Computed values

AlSc3N4 in Pmmm, no. 47 by MACE-MPA-0 (machine-learned potential) → shear modulus (Hill average) 148.0 GPa, Young's modulus (Hill average) 360.9 GPa
Ta2ScYO8 in P2, no. 3 by GW (G0W0@PBE) → theoretical band gap 5.9 eV
Ge2SeTe in Cm, no. 8 by DFT-LDA (remark: doubtful: it includes the strain energy of another functional's geometry) → formation energy -0.1 eV per atom
TiTa3 (110) surface in Fm-3m, no. 225, 7.0 Å slab by DFT (r2SCAN) (remark: doubtful) → density of states within about 0.2 eV of the Fermi level 1.499 states/eV per atom
TaGa2Al in I-4m2, (100) surface, 5.7 Å film by DFT (PBEsol) → mean distance to the nearest neighbour 2.690 Å, distance between the film's outermost nuclei 3.915 Å, shortest distance between two atoms 2.607 Å
TiNa8SiO8 in P1, no. 1 by hybrid DFT (HSE06) (remark: doubtful: it includes the strain energy of another functional's geometry) → energy of mixing from Na4SiO4 and Na4TiO4 in the P-1 structure 4.323 meV/atom
HfTaSe4 in P2/m by PBE+D3(BJ) → density of states within about 0.2 eV of the Fermi level 0.355 states/eV per atom
ferroelectric NbLiO3 (11-20) surface, 10.3 Å slab by HSE06@PBE → ionization potential 8.1 eV
InMn2LiTe4 in I-42m, no. 121 by BLYP → largest spin moment on one atom 4.075 μB
WP (11-20) surface in P-6m2, no. 187, 11.2 Å slab by DFT (PBEsol) → work function 4.8 eV
LaYAl2O6 in R32, Si substituting for Al, 1 in 8 by DFT (PBEsol) → theoretical widest gap near the Fermi level 4.375 eV, theoretical gap between filled and empty levels 0.000 eV
β-Ga2O3 (100) surface in C2/m, no. 12, 18.2 Å slab by PBE+D4 → electron affinity 5.2 eV [experiment: electron affinity = 4 eV (single crystal, (100) face, photoemission spectroscopy)]